Computed values

corundum-type Ti2O3 (R-3c) was studied in SevenNet-0 (machine-learned potential), where its average volume per atom equals 10.6 Å³ per atom. When Ti2O3 (R-3c) is measured, the volume is 10.44 Å³/atom (diffraction).
Within DFT (PBE), ferroelectric lithium tantalate (R3c, rhombohedral) is found to have a B0 of 123 GPa. When it is measured, the bulk modulus is 126.36 GPa (trigonal, 298 K, Hill average of measured adiabatic single-crystal elastic constants).
Within HSE06 hybrid DFT, a (100)-oriented surface of titanium dioxide(B) (5.9 Å thin film) is found to have a theoretical band gap of 4.90 eV. In the lab, TiO2 (TiO2 (B), C2/m) shows a band gap of 3.0 eV (n-type).
The (100) surface of Si5CGe4 (Imm2) (5.6 Å film) was studied in DFT (PBE) (remark: doubtful: it includes the strain energy of another functional's geometry), where its E_surf equals 0.96 J/m^2.
Within TPSS, a neutral V vacancy in C15 TaV2 (Fd-3m) (24-atom cell) (remark: doubtful) is found to have a density of states within about 0.4 eV of the Fermi energy of 1.063 states/eV per atom.
Within DFT (PBE), a (11-20)-oriented surface of titanium aluminide (TiAl) (P-6m2, hexagonal) (5.8 Å thin film) is found to have a WF of 3.44 eV.
Al2GaP2As (Imm2, orthorhombic) was studied in SevenNet-l3i5 (machine-learned potential), where its average volume per atom equals 21.6 Å³ per atom.
the (100) Ag3Pd surface (I4/mmm, tetragonal) (6.2 Å thin film) was studied in DFT (PBE), where its E_surf equals 0.99 J/m^2.
A 2D sheet of titanium trichloride (TiCl3) was studied in DFT-LDA, where its WF equals 5.37 eV.
A neutral In vacancy in NaSrIn3P4 (P-43m) (36-atom cell) was studied in DFT (PBE), where its average outward breathing displacement of the defect's nearest neighbours equals 0.689 angstrom and its largest host-atom relaxation distance equals 0.831 angstrom.
Within DFT-LDA, gallium on the cadmium site (next to 4 Te) in Cd2Mg2STe3 (Pmm2, orthorhombic) (on 1 of 8 sublattice sites) (remark: doubtful: it includes the strain energy of another functional's geometry) is found to have a substitution energy E_sub of 0.56 eV.
A 2D sheet of scandium chloride (ScCl3) (R-3, rhombohedral) (3 layers thick) was studied in PBE+D3(BJ), where its cleaving energy equals 0.19 J/m^2.